First-principles data

crystal, symmetry, system, method, remark, result, measured
PbNbF6, #225, -, r2SCAN meta-GGA, -, isotropic shear modulus μ (Hill approximation) 13.94 GPa; Hill-averaged Young's modulus 38.52 GPa; second-order elastic constant C11 132.5 GPa; second-order elastic constant C12 15.23 GPa; second-order elastic constant C44 1.99 GPa; Poisson's ratio (Hill) 0.382, -
Mg2GdAu, #139, -, PET-OMat-S (machine-learned potential), -, bulk modulus K 62 GPa, -
HNiOF, #160, spins up-up-down-down, sX-LDA, -, magnetization M 0.00 μ_B/atom, -
BiNbO4, Cmc21, "+2% uniaxial strain along [010], other dimensions held", r2SCAN meta-GGA, -, calculated lowest direct band-gap energy E_dir 3.137 eV, "BiNbO4 (P-1): optical gap = 3.36 eV (at an unstated temperature, by diffuse reflectance, on a polycrystal)"
ordered AgGe0.5Si0.5Te2, #42, -2% uniaxial strain along [001], HSE06 hybrid DFT, -, volume 30.7 Å3/atom, -
hexagonal SrNiO3, -, -, vdW-DF, -, me* 1.46 m0, -
Cd3SbBr3, #221, -, r2SCAN meta-GGA, -, reflectivity at 589 nm 26.60 %; real part of the complex refractive index at 589 nm 2.868; absorption index k at 589 nm 0.818; real part of the complex refractive index at 193 nm 1.468; absorption index k at 193 nm 1.145, -
Rb3SbF6, #146, -, GGA-PBEsol, -, me* 2.02 m0, -
CaAs, F-43m, -, r2SCAN+D3(BJ), doubtful: it includes the strain energy of another functional's geometry, E_form -0.35 eV/atom, -
1T-PtS2, -, -, GW (G0W0 from HSE06), -, calculated lowest direct band-gap energy E_dir 1.859 eV, -
Ti2Sn, #194, -, DFT-LDA, "doubtful: the average over energy may be far from the value at the Fermi level itself, and can even change the other way", N(E) within ~0.2 eV of EF 0.663 states/eV per atom, -
C7H4BrNS, #4, -, HSE06+D3, -, mean distance between the sulfur site and the 2 closest atoms 1.639 Å, -
RbTlSc2Se4, #187, on the lattice of RbTlSc2S4, GAM, -, calculated lowest direct band-gap energy E_dir 1.633 eV, -
Pd8Sn3, #12, -, GGA-PBEsol, -, volume 15.9 Å3/atom, -
Fe2Al9, P21/c, -, r2SCAN-L, -, calculated band gap 0.00 eV, -
K4Na2SbBi, P-6m2, -3.6% uniaxial strain along [1-100], PET-MAD-S 1.6 (machine-learned potential), -, total energy per atom referenced to zero strain 4.600 meV per atom; uniaxial normal stress (compression negative) -1.081 GPa, -
C12H20CoN2O12, #12, at 0.5 GPa, rVV10, -, largest C–ligand distance in the first coordination shell 1.506 Å; relative volume variation -2.287 %, -
ordered Sc0.5Al0.5N, #166, -, GGA-PBEsol, without LO-TO splitting, maximum zone-center phonon frequency (no LO-TO splitting) 681 cm^-1, -
Mn2B, #140, at 2 GPa, r2SCAN meta-GGA, -, N(E) within ~0.2 eV of EF 0.780 states/eV per atom, -
Ca2SnO4, Pbam, +3% biaxial strain in the (010) plane, r2SCAN meta-GGA, doubtful, directionally averaged hole effective mass (harmonic mean) 2.065 m0, -
BaMn2Pb2, #139, -, PET-OMat-S (machine-learned potential), -, E_form 0.04 eV/atom, -
ordered K1.5Rb1.5H2Cl, #5, -, HISS, -, bulk modulus K 14 GPa, -
Mg4Sn3GeAs8, P1, "+2% uniaxial strain along [001], other dimensions held", HSE06 hybrid DFT, -, calculated band gap 1.28 eV, -
MnFe8Ni3, #47, -, r2SCAN meta-GGA, -, magnetization M 2.36 μ_B/atom, -